Simulation summary

GFN1-xTB (tight binding) run on BN (space group P-6m2, #187), -3% biaxial strain parallel to (0001), zero out-of-plane strain finished: calculated lowest direct bandgap = 4.211 eV; vs lab value: BN (hexagonal layered, P63/mmc): smallest direct gap 6.36 eV (film, 300 K, photocurrent excitation spectroscopy)
HSE06@PBE run on zinc blende ZnSe finished: calculated lowest direct bandgap = 2.371 eV; vs lab value: band gap 2.6 eV (0 K)
GW (G0W0@PBEsol) run on TiSiC2 (space group P-4m2, #115) finished: calculated lowest direct bandgap = 1.106 eV
HSE06@PBE run on NaSbF6 (space group Fm-3m), +3% uniaxial strain along [111], other dimensions held finished: calculated lowest direct bandgap = 7.658 eV
HSE run on ScInN2 (space group P4/mmm) finished: calculated lowest direct bandgap = 2.127 eV
GGA-PBEsol run on defect chalcopyrite Ga2CdS4 (space group I-4, #82) finished: calculated lowest direct bandgap = 2.184 eV; vs lab value: smallest direct gap 3.44 eV (optical absorption)
PBE0 run on 3C-SiC, +1% uniaxial deformation along [110] finished: calculated lowest direct bandgap = 6.404 eV; vs lab value: unstrained SiC (cubic, F-43m): smallest direct gap 6.0 eV (300 K)
PW91 run on Sc2GaAlN4 (space group R3m) finished: calculated lowest direct bandgap = 1.462 eV
r²SCAN run on KTaO3 (space group Pm-3m), +1% biaxial strain in the (001) plane finished: calculated lowest direct bandgap = 3.178 eV; vs lab value: unstrained KTaO3 (Pm-3m): smallest direct gap 4.35 eV (single crystal, spectroscopic ellipsometry)
HSE06@PBE run on ZnMgO2 (space group R-3m, #166), biaxially strained by +1.5% in the (0001) plane finished: calculated lowest direct bandgap = 4.661 eV; vs lab value: ZnMgO2 (alloy, P63mc): band gap 4.5 eV (film)
GGA-PBE run on antifluorite Li2O, under 2.5 GPa finished: calculated lowest direct bandgap = 5.284 eV
GW (G0W0@PBE) run on half-Heusler NiHfSi, under 4 GPa finished: calculated lowest direct bandgap = 1.913 eV
HSE06@PBE run on rock-salt SrS (space group Fm-3m), +3% biaxial strain in the (111) plane finished: calculated lowest direct bandgap = 3.945 eV; vs lab value: unstrained SrS (NaCl type, Fm-3m): smallest direct gap 4.83 eV (single crystal, 2 K, direct gap at X point)
GW (G0W0@PBE) run on NaI (space group Fm-3m), at 1.5 GPa finished: calculated lowest direct bandgap = 5.826 eV; vs lab value: NaI (Fm-3m) at ambient pressure: band gap 5.9 eV
AM05 run on hexagonal LiO, biaxially strained by +3% in the (11-20) plane finished: calculated lowest direct bandgap = 1.995 eV; vs lab value: unstrained LiO (P63/mmc): optical gap 3.0 eV (powder, 295 K, UV/Vis diffuse reflectance)
HSE run on cubic Rb2S, biaxially strained by +1.2% in the (110) plane finished: calculated lowest direct bandgap = 3.388 eV
HSE06@PBE run on zinc blende ZnO, under 15 GPa finished: calculated lowest direct bandgap = 2.674 eV; vs lab value: ZnO (zinc blende, F-43m) at ambient pressure: band gap 3.27 eV
GW (G0W0@PBEsol) run on YKS2 (space group R-3m, #166), under 6 GPa finished: calculated lowest direct bandgap = 4.119 eV
PBE0 run on Li2CN2 (space group I4/mmm, #139) finished: calculated lowest direct bandgap = 5.657 eV
GLLB-SC run on rutile SnO2 finished: calculated lowest direct bandgap = 2.992 eV; vs lab value: band gap 3.6 eV (rutile, direct, low temperature)
HSE06@PBE run on Ca3Sb2 (space group P-3m1, #164) finished: calculated lowest direct bandgap = 1.610 eV
MS2 run on NiHfGe (space group F-43m, #216) finished: calculated lowest direct bandgap = 1.257 eV
GGA-PBEsol run on hexagonal diamond Si (space group P63/mmc, #194), under 2 GPa finished: calculated lowest direct bandgap = 1.016 eV; vs lab value: Si (Fd-3m) at ambient pressure: smallest direct gap 3.4 eV (300 K)
GW (G0W0@PBE) run on zinc-blende ZnS (space group F-43m), at 5 GPa finished: calculated lowest direct bandgap = 3.655 eV; vs lab value: ZnS (sphalerite, F-43m) at ambient pressure: band gap 3.6 eV (at Γ)
HSEsol run on orthorhombic SiS2 (space group Ibam, #72) finished: calculated lowest direct bandgap = 4.106 eV
GGA-PBEsol run on PtHfSi (space group F-43m, #216), +1.5% biaxial strain parallel to (111), zero out-of-plane strain finished: calculated lowest direct bandgap = 2.053 eV
optB88-vdW run on InAl3Sb4 (space group P-43m) finished: calculated lowest direct bandgap = 0.789 eV
GW (G0W0@PBEsol) run on antifluorite Na2Se, under 2 GPa finished: calculated lowest direct bandgap = 3.892 eV
PBE0@PBE run on GaBP2 (space group R3m, #160), biaxially strained by +1% in the (0001) plane finished: calculated lowest direct bandgap = 2.649 eV
r²SCAN run on otavite (CdCO3) (space group R-3c, #167) finished: calculated lowest direct bandgap = 4.352 eV
r²SCAN+D3(BJ) run on wurtzite InP (space group P63mc) finished: calculated lowest direct bandgap = 1.167 eV; vs lab value: InP (P63mc): band gap 1.42 eV (nanostructure, 300 K, photoluminescence)
HSE06@PBE run on Na3As (space group P63/mmc, #194) finished: calculated lowest direct bandgap = 0.757 eV